First-principles data

| compound | symmetry | system | method | calculated band gap [eV] | measured |
|---|---|---|---|---|---|
| GeSiC<sub>2</sub> | P-6m2, no. 187 | under uniaxial strain of +1% in the [0001] direction | HSE06@PBE | 2.14 | - |
| Zn5Sn | R32 | at 15 GPa | DFT (LDA) | 0.00 | - |
| MgCdCu2O4 | Pm | +2.4% shear strain between [010] and [100] | DFT (r2SCAN) | 0.00 | - |
| PbCd<sub>4</sub>S<sub>4</sub>Se | I-4m2, no. 119 | - | PBE+D3 | 1.07 | - |
| SrMg<sub>2</sub>Bi<sub>2</sub> | P-3m1, no. 164 | under uniaxial strain of -1.2% in the [11-20] direction | PBE0@PBE | 1.75 | - |
| rock-salt PbSe | Fm-3m, no. 225 | - | DFT (r2SCAN) | 0.67 | band gap 0.26 eV (halite, 298 K) |
| Bi<sub>2</sub>SeTe<sub>2</sub> | - | two-dimensional (2D) nanosheet | DFT (r2SCAN) | 1.33 | - |
| hexagonal CuSe | - | under biaxial strain of +2.4% in the (0001) plane, other dimensions fixed | DFT (LDA) | 0.00 | - |
| AlInN2 | P3m1 | - | GW (G₀W₀@PBE) | 1.91 | Al0.5In0.5N (alloy, wurtzite, P63mc): optical gap 2.56 eV (film, sputtered on sapphire, degenerate n-type 10^20-10^21 cm-3, Burstein-Moss shifted) |
| Si<sub>2</sub>C | P-3m1, no. 164 | - | GFN1-xTB (tight binding) | 0.00 | - |
| NaScHf2O6 | Pmm2 | - | DFT-PBE | 3.03 | - |
| B<sub>2</sub>NP | Amm2, no. 38 | - | HSE06@PBE | 1.83 | - |
| Ga3AlAs4 | Pm | - | r2SCANh | 1.58 | Ga0.75Al0.25As (alloy, F-43m): band gap 1.81 eV (film, 300 K, direct, reflectivity) |
| Ga<sub>2</sub>AlAs<sub>3</sub> | Imm2, no. 44 | - | HSE06@PBE | 1.70 | - |
| In<sub>3</sub>P<sub>2</sub>Sb | P3m1, no. 156 | under biaxial strain of +2% in the (0001) plane, other dimensions fixed | hybrid DFT (HSE06) | 0.00 | - |
| vacancy-ordered double perovskite Cs<sub>2</sub>ZrI<sub>6</sub> | - | - | DFT (r2SCAN) | 2.10 | - |
| Hf<sub>5</sub>S<sub>6</sub>Se<sub>4</sub> | P3m1, no. 156 | - | r2SCAN+rVV10 | 0.45 | HfS1.2Se0.8 (alloy, CdI2-type layered hexagonal, P-3m1): band gap 1.66 eV (300 K, optical absorption) |
| Hf<sub>2</sub>ZrTiO<sub>8</sub> | Cmmm, no. 65 | biaxially strained by -1.2% in the (010) plane | HSEsol | 4.28 | - |
| Mg<sub>2</sub>SSe | P3m1, no. 156 | - | GW (G₀W₀@PBE) | 4.18 | - |
| RuAl<sub>7</sub> | C2/m, no. 12 | under 3 GPa pressure | DFT-PBEsol | 0.00 | - |
| MgGe<sub>3</sub>Zn<sub>2</sub>O<sub>6</sub> | P3m1, no. 156 | - | vdW-DF-cx | 0.80 | - |
| Ga<sub>3</sub>AlN<sub>4</sub> | P3m1, no. 156 | under biaxial strain of +2.4% in the (10-10) plane, other dimensions fixed | HSE06@PBE | 3.16 | Al0.25Ga0.75N (alloy, amorphous): optical gap 4.1 eV (film, from transmission cutoff near 300 nm, UV-visible transmission) |
| TiFeCoNi | P4mm | - | DFT-PBE | 0.00 | - |
| Al<sub>5</sub>GaSb<sub>6</sub> | P31m, no. 157 | - | HSE06@PBE | 1.27 | - |
| NiO<sub>2</sub> | I4/m, no. 87 | - | DFT (LDA) | 0.42 | - |
| KNaNiF<sub>4</sub> | Fmm2, no. 42 | - | DFT (r2SCAN) | 3.30 | - |
| InAlPSb | P3m1 | - | hybrid DFT (HSE06) | 0.00 | - |
| CdAs<sub>2</sub>O<sub>6</sub> | P-31m, no. 162 | biaxially strained by +2% in the (0001) plane | HSE06+D3(BJ) | 3.54 | - |
| SnGeSTe | Cm | -3% uniaxial strain along [010] | mBJ | 0.54 | - |
| NaSrNbBiO<sub>6</sub> | F-43m, no. 216 | constrained to the NaBaNbBiO<sub>6</sub> lattice | LAK | 0.00 | - |
| CuFeOTe | P4/nmm | - | DFT-PBE | 0.00 | - |
| PbCaTi<sub>2</sub>O<sub>6</sub> | P4/mmm, no. 123 | - | optB86b-vdW | 1.89 | - |